Calculated properties

## yttrium chloride YCl$_{3}$ in C2/m, two-dimensional (2D) nanosheet, 2 ML
rSCAN results
EA: 3.39 eV

## B1 AgCl(001), 10.9 Å thick
r2SCAN results
remark: doubtful: it includes the strain energy of another functional's geometry
surface energy σ: 0.18 J/m2

## Ge$_{4}$Pd$_{5}$Pt$_{3}$Si$_{4}$ in Pm
PET-OMat-S (machine-learned potential) results
average volume per atom: 16.0 Å³ per atom

## BN in P-6m2, sheet, 4 layers
HSE06 results
calculated band gap: 5.64 eV
experimental value: BN (P-6m2): optical gap = 6.1 eV (film, 1 layer, 10 K, deep-UV reflectance and photoluminescence)